Computed values

With HSE06, we obtain for Ag2GeTe2O [Cmc21] a calculated VBM–CBM gap of 0.71 eV.
Calculations on cesium copper fluoride (CsCuF5) [C2/m] (with the lattice vectors of CsAgF5) with HSE06 yield a calculated VBM–CBM gap of 0.00 eV.
Calculations on hcp Ru [P63/mmc] (+3% uniaxial strain parallel to [0001]) with PBEsol yield a calculated VBM–CBM gap of 0.00 eV. In experiments on unstrained Ru (P63/mmc), the band gap is 0 eV (a metal, no gap).
With HSE06, we obtain for Zr4Al intermetallic [I4/m] a calculated VBM–CBM gap of 0.00 eV.
With LDA, we obtain for rubidium rhodium telluride (RbRhTe2) [R-3m] (with the lattice vectors of KRhTe2) a calculated VBM–CBM gap of 0.48 eV.
With HISS, we obtain for RuB2 [Pmmn] (+1% biaxial strain in the (100) plane, other dimensions held) a calculated VBM–CBM gap of 0.00 eV. Measurements on unstrained RuB2 (Pmmn) find a band gap of 0 eV (a metal, no gap).
With r2SCAN, we obtain for MgNaBN2 [I-4m2] (-2.25% strain along the [001] axis, no transverse cell relaxation) a calculated VBM–CBM gap of 2.18 eV.
With PBE0-1/3, we obtain for manganese telluride (MnTe) [Cmc21] (+0.8% uniaxial strain parallel to [100]) a calculated VBM–CBM gap of 4.30 eV. In experiments on unstrained MnTe (NiAs type, P63/mmc), the band gap is 1.27 eV.